DFT results

- HfZrPb₂O₆ (P4/mmm): PBEsol energy of formation -2.58 eV/atom
- Mg₂SrP₂ (P3̄m1), using the SrMg₂As₂ cell parameters: PBE hole mass (harmonic mean over directions) 0.330 m_e
- PtP₂SnSe₆ (C2), uniaxial [001] strain of -1%: PBE hole mass (harmonic mean over directions) 2.546 m_e
- zinc-blende aluminum monophosphide (F4̄3m): PBEsol volume 20.5 Å³/atom
- RhLiRb₂F₆ (P3̄m1): PBE (remark: doubtful) mean electron mass 5.43 m_e
- CuAlTi2O6 (R3), -1% uniaxial strain along [1-100]: PBE lowest optical phonon at the zone centre (negative if imaginary) 73.10 cm⁻¹
- Al₂Ga₂InSb₅ (Imm2): PBEsol volume 30.0 Å³/atom
- In₅CuSe₈ (P4̄2m), ε_biax = +2% in the (001) plane, all other strains zero: PET-OMAD-S (machine-learned potential) energy relative to the unstrained cell 4.427 meV/atom, mean in-plane stress, positive in tension 1.245 GPa
- Mo₂WNbS₈ (Pmm2): r2SCAN density of states within about 0.4 eV of the Fermi level 0.230 states/eV per atom
- CuVCl₂F (C2/m): PBEsol (remark: doubtful: it relaxed to a cell whose proportions differ from the given one's by over 8%) volume 16.9 Å³/atom
- Nb₂SeC (Imm2): PBEsol volume 14.2 Å³/atom
- Zr₂CaBaO₆ (P4/mmm): PBEsol energy of formation -3.33 eV/atom
- CoPd (R3̄m), (0001) biaxial strain, ε = -2.25%: MEAM (force field) (remark: not the ground state) energy relative to the unstrained cell 14.54 meV/atom, mean in-plane stress, positive in tension -8.375 GPa
- ordered In₀.₅Al₀.₅N (Cm), uniaxial [010] strain of -2.25%: PBEsol longest distance from Al to its first shell of neighbours 1.960 Å, mean transverse strain 0.612 %
- ZrSi5C6 (P3m1): PBE volume 11.4 Å³/atom
- Pb2LaNbO6 (Fm-3m): optB88-vdW hole mass (harmonic mean over directions) 0.562 m_e
- PdCo₂Fe (P4mm): PBEsol net moment 1.63 μB/atom
- AlCrNbC (P6̄m2), (112̄0) biaxial strain, ε = +1.6%: r2SCAN density of states within about 0.2 eV of the Fermi level 0.639 states/eV per atom, energy relative to the unstrained cell 7.631 meV/atom, mean in-plane stress, positive in tension 5.944 GPa
- HfNbC2 (R-3m): r2SCAN density of states within about 0.4 eV of the Fermi level 0.295 states/eV per atom
- antifluorite K2PtCl6 (Fm-3m): PBE calculated smallest direct gap 1.714 eV
- InTe (C2/m): PET-MAD-S 1.6+D3(BJ) (machine-learned potential) (remark: doubtful: it relaxed to a cell whose proportions differ from the given one's by over 8%) shear modulus (Hill average) 14.32 GPa, Young's modulus (Hill average) 35.77 GPa, energy relative to the P-6m2 structure 29.02 meV/atom, Poisson's ratio (Hill average) 0.248
- SnF4 (P2/c): PBE+D3(BJ) volume 14.9 Å³/atom; vs measured: SnF4 (I4/mmm): volume = 13.01 Å³/atom (diffraction)
- ScLiH2F2 (R3m): optB88-vdW volume 10.7 Å³/atom
- ordered Sn₀.₂₅Ge₀.₁₂₅Si₀.₆₂₅ (Cm), uniaxial [100] strain of +1%: GFN1-xTB (tight binding) energy relative to the unstrained cell 0.616 meV/atom, uniaxial stress, positive in tension 0.822 GPa